First-principles data

PtCu (space group Amm2)
functional: EAM (force field)
mean atomic volume: 13 Å³/atom

InGa3Al2P6 (space group P3m1)
functional: revPBE+D3(BJ)
effective mass of electrons: 0.39 m₀

MnNiC2O6 (space group R-3)
functional: HSE03
computed E_gap: 4.1 eV

Ti4C3 (space group R3m), under uniaxial strain of +2% in the [0001] direction
functional: GFN1-xTB (tight binding)
mean atomic volume: 11 Å³/atom

alpha-NaAlO2 (space group R-3m), +2.4% biaxial strain in the (0001) plane
functional: DFT (PBE)
out-of-plane strain ε⊥ for the (0001) orientation: -0.726 %

YAlN2 (space group P3m1)
functional: DFT (PBEsol)
ρ: 5.290 g/cc
avg. NN distance rNN: 2.213 Å
lattice parameter along the a axis: 3.185 Å
cell length c: 15.42 Å
avg. NN distance at the Al site (6 neighbors): 2.154 Å

Cu2InAlO4 (space group P-3m1)
functional: DFT (PBE)
remark: doubtful
static relative permittivity: 10

MgZnSi2N4 (space group P21), under uniaxial strain of -3% in the [001] direction
functional: MACE-MPA-0 (machine-learned potential)
mean atomic volume: 11 Å³/atom

Ni2Cu3 (space group R-3m), under uniaxial strain of +2% in the [0001] direction
functional: MACE-MPA-0 (machine-learned potential)
mean atomic volume: 12 Å³/atom

rutile GeO2 (space group P42/mnm)
functional: DFT (PBE)
effective mass of electrons: 0.21 m₀

GeBi2Sb2Te7 (space group P3m1)
functional: DFT-LDA
remark: doubtful: the gap is so narrow that the bands may be inverted
effective mass of electrons: 0.10 m₀

SnCdO2 (space group P4mm)
functional: PBE+D3(BJ)
E_f: -1.0 eV per atom

wurtzite zinc sulfide
functional: AM05
mean atomic volume: 19 Å³/atom
experiment: volume = 19.81 Å³/atom (diffraction)

Pb2TiCrO6 (space group P4/mmm)
functional: DFT-LDA
mean atomic volume: 11 Å³/atom

PVO4 (space group Cmmm)
functional: DFT (PBEsol)
mean atomic volume: 9 Å³/atom
experiment: PVO4 (Cmcm): volume = 10.65 Å³/atom (diffraction)

lanthanum cobalt manganite (La2CoMnO6) (space group Fm-3m)
functional: DFT (PBE)
remark: doubtful: it includes the strain energy of another functional's geometry
E_f: -2.4 eV per atom